Computed values

## MoCoSi [P6̄2m, #189], uniaxial [112̄0] strain of +0.75%
PBE results
cell volume per atom: 12.7 Å³ per atom

## ScGeSbTe₄ [Cmme, #67], +0.8% (001) biaxial strain
PBE results
cell volume per atom: 31.0 Å³ per atom

## Zr₃Cu₄Pb₂ [P6̄2m, #189]
PBE results
cell volume per atom: 18.7 Å³ per atom

## ZrTiGe₂ [Pmn2₁, #31]
PET-OMat-S (machine-learned potential) results
cell volume per atom: 17.7 Å³ per atom

## RuNiGe4 [R-3m], +2% uniaxial strain along [11-20]
PBE results
cell volume per atom: 16.9 Å³ per atom

## Ta2O5 [Pmmn], +0.75% biaxial strain in the (100) plane
SevenNet-0+D3(BJ) (machine-learned potential) results
cell volume per atom: 14.1 Å³ per atom
experimental value: unstrained Ta2O5 (Pmmm): volume 12.73 Å³/atom (diffraction)

## rock-salt lithium hydride
PBE results
cell volume per atom: 8.1 Å³ per atom
experimental value: volume 8.16 Å³/atom (diffraction)

## HfO2 [P42/nmc], -1.2% biaxial strain in the (001) plane
LDA results
cell volume per atom: 10.4 Å³ per atom
experimental value: unstrained HfO2 (P21/c): volume 11.53 Å³/atom (diffraction)

## alpha-cristobalite SiO2 [P41212], +2.4% biaxial strain in the (001) plane
BKS (force field) results
cell volume per atom: 13.9 Å³ per atom
experimental value: unstrained SiO2 (P41212): volume 14.40 Å³/atom (338 K, diffraction)

## LiMg [P6̄m2, #187], +0.75% (101̄0) biaxial strain
PBEsol results
cell volume per atom: 21.3 Å³ per atom

## strontium hafnate [Imma, #74]
PBE results
cell volume per atom: 14.0 Å³ per atom

## TaAl₂ [Fm3̄m, #225]
PBE results
cell volume per atom: 20.5 Å³ per atom

## lithium bismuthide [P6₃/mmc, #194]
PBEsol+D3 results
cell volume per atom: 19.8 Å³ per atom

## InGa₃Se₃S [P3m1, #156], -0.8% (0001) biaxial strain
PET-MAD-S 1.6+D3(BJ) (machine-learned potential) results
cell volume per atom: 24.4 Å³ per atom

## WNbO₄ [Cmmm, #65]
PBE results
cell volume per atom: 11.7 Å³ per atom

## Pb6OTe5 [C2/m], -1.2% biaxial strain in the (001) plane
GFN1-xTB (tight binding) results
cell volume per atom: 26.5 Å³ per atom

## Cd₂STe [R3m, #160], at a pressure of 0.5 GPa
optB88-vdW results
cell volume per atom: 30.3 Å³ per atom

## BaSrPb₂O₆ [Cmmm, #65]
PBE results
cell volume per atom: 15.9 Å³ per atom

## B2 PtAl [Pm3̄m, #221]
PET-OMAD-S (machine-learned potential) results
cell volume per atom: 14.3 Å³ per atom

## Ta₃Mg [Pm3̄n, #223]
PBEsol results
cell volume per atom: 17.9 Å³ per atom

## trigonal tellurium, uniaxial [11̄00] strain of +1%
PBE+D3(BJ) results
cell volume per atom: 32.1 Å³ per atom
experimental value: unstrained Te (P3121): volume 34.00 Å³/atom (diffraction)

## MgCdGa4O8 [F-43m], -1% biaxial strain in the (001) plane
SevenNet-0+D3(BJ) (machine-learned potential) results
cell volume per atom: 11.1 Å³ per atom

## In₃GaSe₄ [I422, #97], +2.4% (110) biaxial strain
PET-MAD-S 1.6 (machine-learned potential) results
cell volume per atom: 28.0 Å³ per atom

## Co2Ni3Cu2 [Cm], -0.8% uniaxial strain along [001]
PET-OMat-S (machine-learned potential) results
cell volume per atom: 11.0 Å³ per atom

## Ag₂Cu₃InSn₂ [Pm, #6], uniaxial [010] strain of +1%
PBE results
cell volume per atom: 18.8 Å³ per atom

## Zr₅Al₂C₃ [R3̄m, #166]
PET-OMat-S (machine-learned potential) results
cell volume per atom: 16.6 Å³ per atom

## BaSrCoNiO₅ [Pmmm, #47], at a pressure of 8 GPa
PBE results
cell volume per atom: 12.3 Å³ per atom

## Hf₄Co₇Ge₆ [Im3̄m, #229], -2.4% (110) biaxial strain
PBEsol results
cell volume per atom: 13.2 Å³ per atom

## La₂ScAlO₆ [P2₁/c, #14]
MACE-MPA-0 (machine-learned potential) results
cell volume per atom: 12.3 Å³ per atom

## W₂MoSi₆ [Fmmm, #69], uniaxial [001] strain of -1.5%
MACE-MPA-0 (machine-learned potential) results
cell volume per atom: 13.4 Å³ per atom

## HfTiIr₂Si₄ [Pm, #6], -2% (001) biaxial strain
PBEsol results
cell volume per atom: 14.3 Å³ per atom

## Si₄GeSn₃ [P2, #3], -1% (001) biaxial strain
r2SCAN results
cell volume per atom: 25.2 Å³ per atom